First-principles data

CrTl [Fd-3m]; HISS; lowest q = 0 optical phonon frequency ν_opt (minus sign if imaginary) 79.22 cm^-1
TePCl [P3m1], on the lattice of TeAsCl; PBEsol+D3; theoretical bandgap 0.80 eV
C10H10F6BrN2P [No. 12]; PET-MAD-S 1.6+D3(BJ) (machine-learned potential); average volume per atom 11.7 A^3/atom
europium (Eu) [No. 194]; GGA-PBEsol; cell length a 3.800 Å; lattice parameter c 6.093 Å; crystal density 6.622 g/cm^3; average nearest-neighbor distance 3.754 Å [expt.: Eu (bcc, Im-3m): density 5.24 g/cm³ (298 K)]
Ir3Fe3Pd [Cmcm]; GGA-PBEsol; average volume per atom 13.0 A^3/atom
B2 AgSc, +1% isotropic strain within the (001) plane; r²SCAN; lowest q = 0 optical phonon frequency ν_opt (minus sign if imaginary) 161.9 cm^-1
NbW3S7Se [P3m1], at 1 GPa; optB88-vdW; D(E) averaged from about 0.4 eV below to about 0.4 eV above EF 0.217 states/eV per atom
BaAgGa3 [No. 107]; RPA@r2SCAN (remark: doubtful: it includes the strain energy of another functional's geometry); E_f -0.38 eV per atom
UPb3 [No. 123]; HSE; D(E) averaged from about 0.4 eV below to about 0.4 eV above EF 0.453 states/eV per atom; maximum local spin moment 2.839 μB [expt.: UPb3 (Pm-3m): ordered moment 1.7 μB (polycrystal, for U, 4.2 K, powder neutron diffraction)]
Ga2B4As3Sb3 [No. 156]; GGA-PBEsol; K0 93 GPa
HfVNb2N2 [Amm2]; HSE; average volume per atom 13.1 A^3/atom
Zn5Sc3 [No. 65]; HSE; K0 76 GPa
Sc2In2P3F3 [No. 5]; PET-MAD-S 1.6 (machine-learned potential); K0 52 GPa
CuBSSe [Cc]; PET-OMAD-S (machine-learned potential); average volume per atom 15.1 A^3/atom
Cd3MgO4 [No. 65]; HSE (remark: doubtful: it includes the strain energy of another functional's geometry); E_f -1.44 eV per atom
Ca2NiAu3Ga4 [P-4m2]; GGA-PBEsol; D(E) averaged from about 0.2 eV below to about 0.2 eV above EF 0.465 states/eV per atom
yttrium oxide iodide (YOI) [No. 166], -1.2% isotropic strain within the (0001) plane; r2SCAN+D3(BJ); electron effective mass m* 1.23 m_e
MgIn2ZnSn2 [No. 72]; optB88-vdW; D(E) averaged from about 0.4 eV below to about 0.4 eV above EF 0.384 states/eV per atom
NpSn3 [No. 221]; LDA; D(E) averaged from about 0.4 eV below to about 0.4 eV above EF 1.706 states/eV per atom; maximum local spin moment 3.627 μB [expt.: ordered moment 0.29 μB (AuCu3 type, for Np, from Mössbauer effect, not neutrons)]
C9H5F3MoO3 [P1], at 2 GPa; r2SCAN+D3(BJ)-ATM; average volume per atom 10.5 A^3/atom [expt.: C9H5F3MoO3 (P1) at ambient pressure: volume 12.06 Å³/atom (123 K, diffraction)]
Bi3SbSeTe5 [No. 6]; rev-vdW-DF2; average volume per atom 33.4 A^3/atom
Cd2RhAl3 [No. 166], at p = 10 GPa; HSEsol; D(E) averaged from about 0.2 eV below to about 0.2 eV above EF 0.219 states/eV per atom
Ga3Al3Sb2PAs3 [No. 8], +1.5% [100] uniaxial strain; HSE; distance from P to its farthest first-shell neighbor 2.435 Å; average transverse strain -0.340 %
platinum (Pt) [No. 225], -2.4% [001] uniaxial strain; GGA-PBEsol; theoretical bandgap 0.00 eV [expt.: unstrained Pt (Fm-3m): band gap 0 eV (a metal, no gap)]